| Formula | Space group | System | experimental value | Method | Remark | Result |
|---|---|---|---|---|---|---|
| CdMg<sub>7</sub>S<sub>24</sub>Zn<sub>16</sub> | Pm | - | - | r²SCANh | - | average volume per atom 20.7 A^3/atom |
| Y11RuF36 | P1 | - | - | r²SCAN0 | - | ΔE<sub>f</sub> -4.36 eV atom⁻¹ |
| F<sub>72</sub>In<sub>11</sub>P<sub>12</sub>Rb | P-3m1 | - | - | DFT-r2SCAN | - | magnetic moment 0.00 Bohr magnetons per atom |
| arsenopyrite-type AsOsS(11-1) slab | - | - | - | r²SCAN+rVV10 | - | specific surface energy 1.83 J m⁻² |
| F<sub>6</sub>InP | R-3m | - | - | DFT-HSE06 | - | theoretical minimum direct band gap 6.01 eV |
| Ba<sub>2</sub>N<sub>3</sub>Re(001) slab | Cmce | - | - | DFT-r2SCAN | - | WF 2.74 eV |
| LiNbO3-type MgO<sub>3</sub>Ti | R3c | - | MgO3Ti (R-3): volume 10.25 Å³/atom (diffraction) | r²SCAN+U | - | average volume per atom 10.2 A^3/atom |
| AgCa<sub>7</sub>F<sub>48</sub>Nb<sub>8</sub> | P-1 | - | - | DFT-r2SCAN | the magnetic order is undecided | magnetic moment 0.11 Bohr magnetons per atom |
| Zr3Cu4Ge6 | I4/mmm | - | - | DFT-r2SCAN | - | D<sub>calc</sub> 7.67 g/cm^3; formation energy ΔE<sub>cp</sub> relative to the most competing phases 17 meV/atom; cohesive energy 4.75 eV atom⁻¹; DOS(E<sub>F</sub>) 0.23 per eV per atom |
| Na2Ti3O7-type Li<sub>2</sub>O<sub>7</sub>Ti<sub>3</sub> | - | - | - | DFT-r2SCAN | - | high-frequency dielectric constant ε<sub>∞</sub> (r2SCAN) 4.56 |
| Al<sub>2</sub>GaP<sub>3</sub> | Cc | - | - | derived from a search for surface states (r²SCAN) | may differ on a face or cut of like energy | surface-to-bulk band gap ratio (semilocal DFT) 73 % |
| GaLaOSe<sub>2</sub> | Pca2<sub>1</sub> | - | - | r²SCAN+rVV10 | - | average volume per atom 21.6 A^3/atom |
| PdSbTe | P213 | (210) surface | - | RPBE | - | specific surface energy 0.37 J m⁻² |
| CeGaRh | Pnma | - | - | DFT-r2SCAN | the magnetic order is undecided | largest site-resolved magnetic moment 0.82 Bohr magnetons; net magnetization 0.18 T; absolute spin polarisation at the Fermi level 55 %; energy of the lowest non-ferromagnetic order relative to the ferromagnetic state 2 meV per magnetic atom |
| OZn | P4<sub>2</sub>/mmc | - | OZn (wurtzite, P63mc): cohesive energy 3.76 eV per atom; OZn (zincite, P63mc): density 5.61 g/cm³ | DFT-r2SCAN | - | D<sub>calc</sub> 5.72 g/cm^3; cohesive energy 3.45 eV atom⁻¹; DOS(E<sub>F</sub>) 0.016 per eV per atom |
| Ir<sub>4</sub>Tl<sub>9</sub>Y<sub>11</sub>(100) slab | Cmmm | - | - | DFT-r2SCAN | - | WF 3.03 eV |